{"compound": "ordered Mo0.25W0.75O3", "space_group": "Pm", "system": "-0.8% biaxial strain in the (001) plane", "method": "PBEsol", "remark": "without LO-TO splitting", "ω_max(Γ) [1/cm]": 1044}
{"compound": "YCuZn", "space_group": "Cmcm", "method": "PBEsol", "V/N [Å³/atom]": 17.9}
{"compound": "InScO3", "space_group": "R32", "method": "vdW-DF", "harmonic mean of the directional hole effective masses [m_e]": 1.469}
{"compound": "cubic RuTe2", "system": "at 3 GPa", "method": "PET-OMAD-S (machine-learned potential)", "V/N [Å³/atom]": 21.3, "experiment": "RuTe2 (Pa-3) at ambient pressure: volume = 21.75 Å³/atom (diffraction)"}